Simulation summary

the iron oxide Fe2O3 (space group R-3c, no. 167) was studied in SevenNet-0 (machine-learned potential), where its atomic volume equals 10.7 Å^3/atom. Experiment gives it a volume of 10.06 Å³/atom (diffraction).
the lead oxide Pb3O4 (space group P42/mbc, no. 135) was studied in r2SCAN, where its atomic volume equals 18.8 Å^3/atom. Experimentally, it has a volume of 18.20 Å³/atom (293 K, diffraction).
the silver aluminum gallium telluride Ag2AlGaTe4 (space group I-4, no. 82) was studied in PET-OMAD-S (machine-learned potential), where its atomic volume equals 30.0 Å^3/atom.
RbBSe3 (space group P21/c, no. 14) was studied in r2SCAN, where its atomic volume equals 27.7 Å^3/atom. When RbBSe3 (P21/c) is measured, the volume is 26.77 Å³/atom (diffraction).
Within PBE, the hafnium zirconium oxide HfZrO4 (space group P21/m, no. 11) is found to have an atomic volume of 11.4 Å^3/atom.
Within PBE, HfTa2C3 (space group P-3m1) is found to have an atomic volume of 11.6 Å^3/atom.
the gallium aluminum phosphide Ga2AlP3 (space group Imm2, no. 44) was studied in PET-MAD-S 1.6 (machine-learned potential), where its atomic volume equals 20.3 Å^3/atom.
Within PBE+D3(BJ), In2SeS (space group P63mc, no. 186) is found to have an atomic volume of 27.8 Å^3/atom.
graphite (C) (space group P63/mmc, no. 194) was studied in rev-vdW-DF2, where its atomic volume equals 8.7 Å^3/atom. When C (P63/mmc) is measured, the volume is 8.82 Å³/atom (diffraction).
the Fe-Co-Pt compound Fe3Co2Pt (space group P2/m, no. 10) was studied in EAM (force field), where its atomic volume equals 11.5 Å^3/atom.
La2YLuO6 (space group Cm) was studied in PBE, where its atomic volume equals 15.0 Å^3/atom.
Within SevenNet-l3i5 (machine-learned potential), the Au-Pt compound AuPt (space group P4/mmm, no. 123) is found to have an atomic volume of 16.7 Å^3/atom.
Within MACE-MPA-0 (machine-learned potential), the scandium aluminum indium nitride Sc4AlInN6 (space group C2/m, no. 12) is found to have an atomic volume of 11.2 Å^3/atom.
the lead cadmium telluride PbCdTe2 (space group R-3m, no. 166) was studied in PBEsol, where its atomic volume equals 29.8 Å^3/atom.
AlCl3 (space group C2/m) was studied in r²SCAN+D4, where its atomic volume equals 22.4 Å^3/atom. Experimentally, it has a volume of 22.09 Å³/atom (diffraction).
the lutetium tantalum oxide LuTaO4 (space group Pc, no. 7) was studied in SevenNet-0 (machine-learned potential), where its atomic volume equals 12.3 Å^3/atom. Experimentally, LuTaO4 (P2/c) has a volume of 11.92 Å³/atom (diffraction).
GaAl2PAs2 (space group P3m1) was studied in SevenNet-l3i5 (machine-learned potential), where its atomic volume equals 22.6 Å^3/atom.
the titanium silicide TiSi (space group Cmmm, no. 65) was studied in PBE, where its atomic volume equals 14.6 Å^3/atom.
Within AM05, Ru2AlGe (space group P4/mmm) is found to have an atomic volume of 13.2 Å^3/atom.
CdZnPF (space group P-6m2, no. 187) was studied in PBEsol, where its atomic volume equals 18.4 Å^3/atom.
Within PBE+D3(BJ), Mg2SO (space group P4/mmm, no. 123) is found to have an atomic volume of 13.6 Å^3/atom.
cubic CdS (space group F-43m, no. 216) was studied in PET-OMat-S+D3(BJ) (machine-learned potential), where its atomic volume equals 25.2 Å^3/atom. Experimentally, it has a volume of 24.81 Å³/atom (diffraction).
Within PBE+D3(BJ), 1T-PtSSe is found to have an atomic volume of 18.3 Å^3/atom.
Within PBEsol+D3(BJ), MgCd3Hg2Zn2Te8 (space group C2, no. 5) is found to have an atomic volume of 31.0 Å^3/atom.
InGaAsSb (space group R3m, no. 160) was studied in r2SCAN, where its atomic volume equals 28.9 Å^3/atom.
Within revPBE, Si2Ge3C3 (space group R3m) is found to have an atomic volume of 14.2 Å^3/atom.
Within r2SCAN, NaCl-type YP is found to have an atomic volume of 22.9 Å^3/atom. Measurements on YP (Fm-3m) find a volume of 22.69 Å³/atom (diffraction).
the Ca-Zn-Cu compound CaZn2Cu3 (space group Cmmm, no. 65) was studied in r2SCAN, where its atomic volume equals 15.7 Å^3/atom.
hexagonal Gd2O3 (space group P-3m1, no. 164) was studied in PBEsol, where its atomic volume equals 13.9 Å^3/atom. When Gd2O3 (Ia-3) is measured, the volume is 15.70 Å³/atom (diffraction).
the Th-Co-Pb compound ThCoPb (space group P-62m, no. 189) was studied in PBEsol, where its atomic volume equals 21.3 Å^3/atom.
Within SevenNet-0 (machine-learned potential), delafossite AgInO2 is found to have an atomic volume of 15.4 Å^3/atom. Measurements on it find a volume of 14.63 Å³/atom (diffraction).
Within PET-OMat-S (machine-learned potential), the Ni-Ag compound NiAg (space group P-6m2, no. 187) is found to have an atomic volume of 14.3 Å^3/atom.